Computed values

Calculations on the point defect Ta_Cd in hexagonal cadmium(II) telluride (substitution level 1/18) with DFT-PBEsol (remark: doubtful: the moment doesn't fit the electron count, so bands are partly filled on this k-mesh) yield a computed widest gap near the Fermi level of 0.862 eV and a computed gap between filled and empty levels of 0.000 eV. Measurements on CdTe (P63mc) find a band gap of 1.47 eV (film, UV-Vis absorption). Calculations on potassium metatantalate [C2/c, #15] with HISS yield a computed band gap of 5.8 eV. When KTaO3 (Pm-3m) is measured, the band gap is 3.4 eV. With DFT-PBEsol, we obtain for the point defect V_Pt^0 in MgPt2Al [I4/mmm, #139] (vs. pure elements, 32 atoms/cell) a defect formation energy of 2.2 eV. With vdW-DF2, we obtain for CrAs2 [Pnn2] a largest spin moment on one atom of 2.262 μB. Calculations on the point defect Mg_Ti in Ti2Mo2Ru [I4/mmm, #139] (substitution level 1/10) with hybrid DFT (HSE06) yield a density of states within about 0.4 eV of the Fermi level of 0.497 states/eV per atom. Calculations on the point defect As_Se in NaCl-type stannous selenide (substitution level 1/16) with SevenNet-l3i5 (machine-learned potential) yield a substitution energy of 0.9 eV. With DFT (r2SCAN), we obtain for YbNi2Si2 [I4/mmm, #139] a lattice constant a of 3.917 Å, a lattice constant c of 9.557 Å, a density of 7.851 g/cm³, a mean distance to the nearest neighbour of 2.430 Å and a shortest distance between two atoms of 2.281 Å. Calculations on the point defect V_Ga^0 (site 2 of 5) in Ga5Al2As2Sb5 [P1, #1] (28 atoms per supercell) with TASK yield a computed widest gap near the Fermi level of 0.925 eV and a computed gap between filled and empty levels of 0.000 eV. Calculations on the (11-20) surface of Ga2Al3PAs4 [R3m] (6.0 Å film) with SCAN+rVV10 yield an ionization energy of 5.6 eV. Calculations on the point defect C_O (site 3 of 4) in yttrium indate [P6_3cm, #185] (substitution level 1/18) with DFT (r2SCAN) (remark: doubtful) yield a largest spin moment on one atom of 1.192 μB. Calculations on Al substituting for In in Ca2Zn2In [P4/mbm] (1 in 6) with DFT (LDA) (remark: doubtful: it includes the strain energy of another functional's geometry) yield a substitution energy of 0.6 eV. Calculations on a (11-20)-oriented film of Ca2LaAg2Ge2 (film thickness ~11 Å, plane indexed on the ordered lattice, Li replacing the outermost Ag atoms) with DFT-PBEsol yield a mean distance to the nearest neighbour of 2.782 Å, a height between the outermost atoms of 9.768 Å and a distance from a replaced site to the nearest atom of the rest of the film of 2.583 Å. With DFT-PBEsol, we obtain for zirconium monosulfide [I4_1md, #109] a computed band gap of 0.0 eV. When ZrS (NaCl type, Fm-3m) is measured, the band gap is 0 eV (a metal, no gap). With GAM, we obtain for L12 FePt3 [Pm-3m, #221] a density of states within about 0.4 eV of the Fermi level of 1.007 states/eV per atom, a spin polarisation near the Fermi level of -48.31 %, a largest spin moment on one atom of 3.431 μB, a magnetocrystalline anisotropy (positive for an easy axis) of 0.000 meV/atom, a magnetocrystalline anisotropy per volume (positive for an easy axis) of 0.000 MJ/m³ and an orbital moment of the most magnetic element of 0.088 μB. When it is measured, the ordered moment is 3.3 μB (Cu3Au type, for Fe, 0 K, saturation moment). When FePt3 (chemically disordered, Fm-3m) is measured, the magnetic anisotropy constant is 0.006 MJ/m³ (film, uniaxial Ku, disordered by ion irradiation). Calculations on the Ca2Cu2Ga(010) surface [C2/c, #15] (11.1 Å thick film) with DFT (r2SCAN) yield a work function of 3.1 eV. With hybrid DFT (HSE06), we obtain for the FeNi5(010) surface [Cmmm, #65] (15.6 Å thick film) a net moment of 1.2 μB/atom. With MACE-MPA-0 (machine-learned potential), we obtain for Sr2Pb2SiGe [Pmn2_1, #31] a volume of 29 Å³/atom. Calculations on Na2Li2IrO4 [C2/m, #12] with DFT-PBEsol yield a computed band gap of 0.0 eV. Calculations on the point defect V_Ti^0 in Ti2MnFe [Fm-3m, #225] (32 atoms per supercell) with DFT (r2SCAN) (remark: doubtful) yield a mean outward shift of the defect site's first shell of neighbours of -0.221 Å and a largest shift of a host atom of 0.327 Å. Calculations on La2NiCuGe2 [P-6m2, #187] with DFT (LDA) (remark: doubtful: it includes the strain energy of another functional's geometry) yield an energy of formation of -0.6 eV/atom. Calculations on CdHgGeTe4 [C2] with LC-ωPBE (remark: doubtful: it includes the strain energy of another functional's geometry) yield an energy of mixing from Hg2GeTe4 and Cd2GeTe4 in the I-42m structure of 0.758 meV/atom. Calculations on the RbNaS(100) surface [P4/nmm, #129] (7.0 Å thick film) with DFT-PBEsol yield a computed smallest direct gap of 1.790 eV. With DFT (r2SCAN), we obtain for the Sc5Si3(101) surface [I4/mcm, #140] (9.5 Å thick film) a density of states within about 0.2 eV of the Fermi level of 0.924 states/eV per atom. Calculations on Cd3S2Se [Fdd2, #43] with HSE12 yield a computed band gap of 2.2 eV. With r2SCAN+rVV10, we obtain for YCoSi [P4/nmm, #129] a volume of 17 Å³/atom. With HSE06+D3(BJ), we obtain for the point defect P_Se in Ag2Bi2O2SSe [P4mm, #99] (substitution level 1/4) a substitution energy of 2.1 eV. Calculations on AuAg [P-6m2] with DFT (r2SCAN) yield an energy of formation of -0.1 eV/atom. Experiment gives Ag0.5Au0.5 (alloy, Fm-3m) a formation enthalpy of -0.95 kcal/mol, or -0.0412 eV/atom (solid solution). With hybrid DFT (HSE06), we obtain for the point defect Sn_In in ordered In0.4Al0.6Sb [Cm, #8] (substitution level 1/6) (remark: doubtful: it includes the strain energy of another functional's geometry) a substitution energy of 1.3 eV. Calculations on FeCo4Pt6Cu [Pmm2, #25] with hybrid DFT (HSE06) (remark: doubtful: the cell isn't fully relaxed) yield a computed band gap of 0.0 eV. Calculations on the point defect S_i^0 in Cd7ZnS7Te [R3m, #160] (vs. pure elements, 48 atoms/cell) with DFT (r2SCAN) (remark: doubtful: the cell, or its vacuum, may be too small for this result) yield a defect formation energy of 0.7 eV. With DFT (r2SCAN), we obtain for a two-dimensional (2D) nanosheet of TaMoS2Te2 [Pm, #6] (3 monolayers) a density of states within about 0.2 eV of the Fermi level of 0.584 states/eV per atom. With DFT-PBEsol, we obtain for the (010) surface of Ca2CdSb2 [Pnma] (4.6 Å film) a mean distance to the nearest neighbour of 2.942 Å, a distance between the film's outermost nuclei of 3.254 Å and a shortest distance between two atoms of 2.902 Å.